Simulation summary

1. intermetallic Y$_{3}$ScCu$_{4}$ in P4/mmm, lattice parameters set to Y$_{3}$ScIr$_{4}$ values: DFT (r2SCAN) average nearest-neighbor distance ⟨d$_{NN}$⟩ 2.877 Å, mean Cu-site bond distance (CN = 14) 3.109 Å
2. Zn$_{2}$GeSiP$_{4}$ in I$\bar{4}$: PET-OMAD-S+D3(BJ) (machine-learned potential) B$_{0}$ 91 GPa
3. KSePS in Cc: DFT (PBEsol) mean shortest distance from S to any other atom 2.037 Å
4. Sr2SnO4 in Cmce: DFT (r2SCAN) calculated minimum direct band gap 3.759 eV [experimental value: optical gap 4.6 eV (roughly, at an unstated temperature, by optical absorption)]
5. Pb$_{4}$Cd$_{2}$Se$_{5}$Te in P$\bar{3}$m1, (0001) biaxial strain, ε = +0.75%: hybrid DFT (HSE06) volume per atom 28 Å³ per atom
6. CdAlGaSe$_{2}$Te$_{2}$ in C2: MACE-MPA-0 (machine-learned potential) B$_{0}$ 32 GPa
7. zinc tantalum vanadium oxide (Zn$_{3}$TaVO$_{8}$) in Cmc2$_{1}$: r2SCAN+D3(BJ)-ATM volume per atom 12 Å³ per atom
8. lanthanum magnesium germanide (LaMg$_{4}$Ge$_{3}$) in P4/mmm: DFT (r2SCAN) mass density 4.306 g/cc, average nearest-neighbor distance ⟨d$_{NN}$⟩ 2.747 Å, lattice parameter a 4.474 Å, length of lattice vector c 8.746 Å, mean La-site bond distance (CN = 16) 3.486 Å
9. intermetallic TaNi in P4/mmm, lattice parameters set to TaPt values: PBEsol+DMFT maximum long-time d-shell magnetic moment in the paramagnetic phase 0.099 μ_B, maximum instantaneous local moment of a d shell 1.069 μ_B, mass enhancement factor 1.235
10. Hf$_{2}$SnGeO$_{8}$ in Cmmm: DFT (PBEsol) directional harmonic mean hole mass ⟨1/m$_{h}$*⟩⁻¹ 1.721 m0, shear modulus (VRH average) 106.1 GPa, isotropic Young's modulus in the Voigt–Reuss–Hill (VRH) scheme 273.7 GPa, ν$_{VRH}$ 0.290, v$_{L}$ (polycrystal) 6.661 km s⁻¹
11. gadolinium vanadate (GdVO$_{4}$) in P4/nbm, uniaxial [110] strain of -2%: optB86b-vdW+U+SOC net magnetic moment μ 1.2 μ_B/atom
12. Cd$_{2}$HgSeTe$_{2}$ in Cm: DSH calculated band gap 1.0 eV
13. Hf$_{2}$TiTe$_{3}$H$_{6}$ in Cm: DFT (r2SCAN) (remark: without LO-TO splitting) highest Γ-point phonon frequency 1315 cm^-1
14. Rb$_{2}$SF$_{4}$Cl$_{2}$ in I4/m: hybrid DFT (HSE06) (remark: doubtful) m$_{e}$* 1.60 m0
15. chalcopyrite copper aluminum sulfide: DFT (LDA) volume per atom 18 Å³ per atom [experimental value: volume 18.38 Å³/atom (diffraction)]
16. GaSb$_{6}$P$_{2}$As$_{5}$ in R3m: SCAN+rVV10 density of states within about 0.4 eV of the Fermi energy 0.218 states/eV per atom
17. Ba2Zn4Bi3P in C222, +3% biaxial strain in the (001) plane, other dimensions held: r2SCAN+SOC (remark: doubtful) density of states within about 0.2 eV of the Fermi energy 0.254 states/eV per atom, total energy per atom referenced to zero strain 14.97 meV atom⁻¹
18. iridium nickel germanide (IrNiGe$_{2}$) in Pmc2$_{1}$: r2SCAN+rVV10 volume per atom 14 Å³ per atom
19. SnGe$_{3}$SeTe$_{3}$ in Pm: r2SCAN+rVV10+SOC directional harmonic mean hole mass ⟨1/m$_{h}$*⟩⁻¹ 0.425 m0
20. calcium platinum nickel silicide (CaPtNiSi$_{2}$) in I$\bar{4}$m2: PET-OMat-S (machine-learned potential) c$_{44}$ 55.24 GPa, ν$_{VRH}$ 0.342, v$_{L}$ (polycrystal) 4.848 km s⁻¹, polycrystalline transverse sound velocity 2.376 km s⁻¹, Debye characteristic temperature from elastic data 311.9 K
21. scandium zirconium aluminum nitride (Sc$_{2}$ZrAlN) in P4/mmm: v2-sregTM density of states within about 0.2 eV of the Fermi energy 0.514 states/eV per atom
22. CaYPS in R3m: hybrid DFT (HSE06) (remark: doubtful: it includes the strain energy of another functional's geometry) enthalpy of formation -2.0 eV atom⁻¹
23. Zr$_{2}$SSe$_{3}$ in C2/m: rVV10 frequency of the lowest Γ-point optical mode (negative values denote imaginary frequencies) 45.92 cm^-1
24. hafnium molybdenum silicide (Hf$_{2}$MoSi$_{6}$) in C222: DFT (PBEsol) (remark: without LO-TO splitting) highest Γ-point phonon frequency 399 cm^-1